First-principles data

## Au (space group Fm-3m, No. 225), under uniaxial strain of +2.4% in the [110] direction, other dimensions fixed
WC results
density of states within about 0.2 eV of the Fermi energy: 0.295 states/eV per atom
mean magnitude of the group velocity on the Fermi surface: 13.15 10⁵ m/s

## SrRhIrGe2 (space group I-4m2), +1.5% biaxial strain in the (110) plane
LDA results
density of states within about 0.2 eV of the Fermi energy: 0.278 states/eV per atom
total energy per atom referenced to zero strain: 5.309 meV atom⁻¹
average in-plane stress (tensile positive): 3.272 GPa

## ordered Hf0.5Zr1.5NiGeSi (space group Cm, No. 8)
WC results
density of states within about 0.2 eV of the Fermi energy: 0.581 states/eV per atom

## InGeBi (space group Cm, No. 8), at the lattice parameters of InGeSb
HSE06 results
density of states within about 0.2 eV of the Fermi energy: 0.338 states/eV per atom

## CoNi3 (space group P63/mmc, No. 194)
HISS results
remark: doubtful: the run may have ended in a false, metastable or unconverged electronic or spin state
density of states within about 0.2 eV of the Fermi energy: 0.482 states/eV per atom
spin polarisation of the electronic states near the Fermi level: -63.04 %
maximum local spin moment: 2.189 μ_B
lab value: CoNi3 (alloy, Fm-3m): ordered moment 1.9 μB (for Co, neutron diffuse scattering)

## CuAg (space group P4/mmm, No. 123)
WC results
density of states within about 0.2 eV of the Fermi energy: 0.294 states/eV per atom
mean magnitude of the group velocity on the Fermi surface: 9.889 10⁵ m/s

## D019 Co3W, -1.2% (0001) biaxial strain
MS-PBEl results
density of states within about 0.2 eV of the Fermi energy: 0.622 states/eV per atom
spin polarisation of the electronic states near the Fermi level: 16.30 %
maximum local spin moment: 0.523 μ_B

## Pb3CoMn2 (space group Cmmm, No. 65)
TASK results
density of states within about 0.2 eV of the Fermi energy: 0.438 states/eV per atom
spin polarisation of the electronic states near the Fermi level: -16.11 %
maximum local spin moment: 3.838 μ_B

## CuAuPd6 (space group P4/mmm, No. 123), under uniaxial strain of +1.2% in the [001] direction
r2SCAN results
remark: doubtful
density of states within about 0.2 eV of the Fermi energy: 0.979 states/eV per atom

## Cu4AgCo3 (space group Pmm2, No. 25)
r2SCAN results
density of states within about 0.2 eV of the Fermi energy: 0.559 states/eV per atom
spin polarisation of the electronic states near the Fermi level: -47.88 %
maximum local spin moment: 1.912 μ_B

## ordered Zr1.5Ti0.5CIn (space group P3m1, No. 156)
r2SCAN results
density of states within about 0.2 eV of the Fermi energy: 0.271 states/eV per atom
G_VRH: 92.13 GPa
Hill-averaged Young's modulus: 222.7 GPa
C11: 269.6 GPa
C12: 63.76 GPa
C13: 60.83 GPa

## Al4Cu2Ag (space group R-3m, No. 166)
r²SCAN+rVV10 results
density of states within about 0.2 eV of the Fermi energy: 0.266 states/eV per atom